Simulation summary

formula & space group & experimental value & method & remark & result \\
\hline
BaTm₂CuO₅ & Pnma & a = 12.095, b = 5.6, c = 7.06 Å (diffraction, on the paper's own axes) & DFT (PBEsol) & - & lattice constant a 11.939 Å; lattice constant b 5.559 Å; lattice constant c 7.003 Å \\
NaIn(TeO3)2 & Pbca & - & BLYP & - & calculated least direct gap 2.87 eV \\
hafnium tin carbide MAX phase & - & a = 3.32, c = 14.388 Å & DFT-LDA & - & lattice constant a 3.273 Å; lattice constant c 14.259 Å \\
rhombohedral Bi & R-3m & C33 = 38.11 GPa (single crystal, ultrasonic pulse echo), C44 = 10.8 GPa (single crystal), C66 = 17.65 GPa (trigonal, single crystal) & LAK & - & elastic constant C33 17.3 GPa; elastic constant C44 4.8 GPa; elastic constant C66 17.7 GPa \\
calcium metastannate (CaSnO₃) & Pnma & - & r2SCANh & - & formation energy -2.5 eV per atom \\
antimony arsenide (SbAs) & R3m & a = 4.066, c = 10.889 Å (single crystal, 295 K, single-crystal X-ray diffraction) & r2SCAN meta-GGA & - & lattice constant a 4.060 Å; lattice constant c 11.230 Å \\
gamma-tritin tetranitride & - & - & HSE06 hybrid DFT & - & formation energy 0.2 eV per atom \\
Ba₂SmInTe₅ & Cmc2₁ & volume = 35.76 Å³/atom (153 K, diffraction) & vdW-DF2 & - & volume 41 Å³ per atom \\
211 MAX phase Ta₂AlC & - & a = 3.07, c = 13.8 Å (MAX phase) & optB86b-vdW & - & lattice constant a 3.082 Å; lattice constant c 13.898 Å \\
Na₂MnGe₂Se₆ & I4/mcm & - & optB86b-vdW & in its own antiferromagnetic order & net magnetic moment 0.0 μB per atom \\
K₂Mn(SO₄)₂·2H₂O & P1̄ & - & PBE0 & - & lattice constant a 6.604 Å; lattice constant b 7.479 Å; lattice constant c 10.748 Å; cell angle α 72.67 degrees; cell angle β 73.81 degrees; cell angle γ 68.96 degrees \\
α-molybdic anhydride & - & MoO3 (orthorhombic alpha-MoO3, Pnma): smallest direct gap = 3.2 eV (nanostructure, diffuse reflectance spectroscopy) & HSEsol & - & calculated least direct gap 4.25 eV \\